Simulation summary

1. HgS in P63mc: Stillinger-Weber (force field) (remark: without LO-TO splitting) maximum zone-center phonon frequency (no LO-TO splitting) 349 cm^-1 [experiment: HgS (cinnabar, P3121): highest zone-centre phonon = 347.6 cm⁻¹ (powder, Raman spectroscopy)]
2. PtS in P42/mmc, -3% biaxial strain in the (100) plane: rev-vdW-DF2 (remark: without LO-TO splitting) maximum zone-center phonon frequency (no LO-TO splitting) 508 cm^-1
3. LiMg in P-6m2: DFT (PBE) (remark: without LO-TO splitting) maximum zone-center phonon frequency (no LO-TO splitting) 306 cm^-1
4. Al5 As4 In1 P2 in Pmm2, orthorhombic: PET-OMat-S (machine-learned potential) (remark: without LO-TO splitting) maximum zone-center phonon frequency (no LO-TO splitting) 423 cm^-1
5. intermetallic RuCuAl12 in Amm2, orthorhombic: DFT (PBEsol) (remark: without LO-TO splitting) maximum zone-center phonon frequency (no LO-TO splitting) 424 cm^-1
6. RuNi3Si4 (ruthenium nickel silicide) in Pm, monoclinic: PET-OMat-S (machine-learned potential) (remark: without LO-TO splitting) maximum zone-center phonon frequency (no LO-TO splitting) 443 cm^-1
7. L12 LuAl3 in Pm-3m, cubic, (001) in-plane biaxial strain of +1%: PET-OMAD-S (machine-learned potential) (remark: without LO-TO splitting) maximum zone-center phonon frequency (no LO-TO splitting) 245 cm^-1
8. rhombohedral Sb2Se3: optB88-vdW (remark: without LO-TO splitting) maximum zone-center phonon frequency (no LO-TO splitting) 199 cm^-1 [experiment: Sb2Se3 (Pnma): highest zone-centre phonon = 213 cm⁻¹ (at 300 K, by Raman spectroscopy, on a single crystal)]
9. Ge3 Si2 Sn1 in Imm2, orthorhombic, -1% uniaxial strain parallel to [010]: GFN1-xTB (tight binding) (remark: without LO-TO splitting) maximum zone-center phonon frequency (no LO-TO splitting) 356 cm^-1
10. Nb8Ni2GaSi in P422: PET-OMat-S (machine-learned potential) (remark: without LO-TO splitting) maximum zone-center phonon frequency (no LO-TO splitting) 381 cm^-1
11. alpha-quartz SiO2 in P3_221, trigonal, -3% biaxial strain parallel to (0001), zero out-of-plane strain: PET-MAD-S 1.6 (machine-learned potential) (remark: without LO-TO splitting) maximum zone-center phonon frequency (no LO-TO splitting) 1117 cm^-1 [experiment: unstrained SiO2 (P3221): highest zone-centre phonon = 1157 cm⁻¹ (1.5 K, infrared reflectivity fit)]
12. C1 N1 Nb1 Ta1 in Pmm2, orthorhombic, (010) in-plane biaxial strain of +1.2%: PET-OMat-S (machine-learned potential) (remark: without LO-TO splitting) maximum zone-center phonon frequency (no LO-TO splitting) 605 cm^-1
13. ZrTe2 (zirconium telluride) in P-3m1, trigonal, (0001) in-plane biaxial strain of +1.5%: PBE+D3(BJ) (remark: without LO-TO splitting) maximum zone-center phonon frequency (no LO-TO splitting) 219 cm^-1
14. ordered ZnS0.5Te0.5 in P-4m2, tetragonal: LDA+U (remark: without LO-TO splitting) maximum zone-center phonon frequency (no LO-TO splitting) 274 cm^-1
15. ordered CdSe0.5Te0.5 in P-4m2, tetragonal, -2.4% biaxial strain parallel to (001), zero out-of-plane strain: bond-order (force field) (remark: without LO-TO splitting) maximum zone-center phonon frequency (no LO-TO splitting) 234 cm^-1
16. LaHg2 in P6/mmm, -3% biaxial strain in the (0001) plane: DFT-LDA (remark: without LO-TO splitting) maximum zone-center phonon frequency (no LO-TO splitting) 142 cm^-1